Calculated properties

Within MACE-MPA-0 (machine-learned potential), CsGaRe2O6 (P4/mmm, No. 123) is found to have a lowest optical phonon at the zone centre (negative if imaginary) of 83.86 cm⁻¹. Within PET-OMat-S (machine-learned potential), GaPt7 (Fm-3m, No. 225) is found to have a formation energy of -0.22 eV per atom. Within DFT-PBE, HfNb2V3N6 (P3m1) (-1% uniaxial strain along [11-20]) is found to have a lattice constant a of 2.918 Å, a lattice constant c of 16.07 Å, a density of 8.478 g/cm³, a mean distance to the nearest neighbour of 2.129 Å, a shortest distance from Hf to its first shell of neighbours of 2.217 Å and a longest distance from Hf to its first shell of neighbours of 2.235 Å. Within SevenNet-0 (machine-learned potential), Ti4TaCN4 (Imm2, No. 44) is found to have a volume of 9.9 Å³ per atom. Within DFT-PBEsol, In2Ga2P3As (R3m, No. 160) ([0001] axis strained uniaxially by +3%) is found to have a volume of 23.7 Å³ per atom. Within PET-OMat-S (machine-learned potential), Co7NiSi8 (R3, No. 146) (biaxially strained by +1.5% in the (0001) plane, cell otherwise fixed) is found to have an energy relative to the unstrained cell of 7.352 meV/atom and a mean in-plane stress, positive in tension of 6.995 GPa. SrMg2N2 (P-3m1, No. 164) ((0001) in-plane biaxial strain of -1.2%) was studied in DFT-PBE, where its strain normal to the (0001) plane equals 0.664 %. rutile VO2 (P42/mnm) (+2.4% biaxial strain in the (110) plane) was studied in DFT-PBEsol, where its lattice constant a equals 4.573 Å, its lattice constant c equals 2.873 Å, its density equals 4.587 g/cm³, its mean distance to the nearest neighbour equals 1.923 Å, its shortest distance from O to its first shell of neighbours equals 1.914 Å and its longest distance from O to its first shell of neighbours equals 1.983 Å. When unstrained VO2 (C4 (rutile type), P42/mnm) is measured, the density is 4.65 g/cm³. When unstrained VO2 (rutile, P42/mnm) is measured, a = 4.54 Å (X-ray diffraction). SnGe (P3m1, No. 156) (-3.6% strain along the [0001] axis, no transverse cell relaxation) was studied in DFT-PBEsol, where its density of states within about 0.2 eV of the Fermi level equals 0.116 states/eV per atom and its uniaxial stress, positive in tension equals -4.166 GPa. CaRh2O4 (Fd-3m, No. 227) was studied in DFT-PBE, where its volume equals 12.8 Å³ per atom. Experiment gives CaRh2O4 (Pnma) a volume of 10.48 Å³/atom (diffraction). Within DFT-PBE, Au5CuSn6 (P-3m1, No. 164) is found to have a volume of 23.0 Å³ per atom. Within DFT-PBE, trirutile MgSb2O6 (biaxially strained by +3% in the (001) plane, cell otherwise fixed) is found to have an energy relative to the unstrained cell of 19.95 meV/atom and a mean in-plane stress, positive in tension of 8.794 GPa.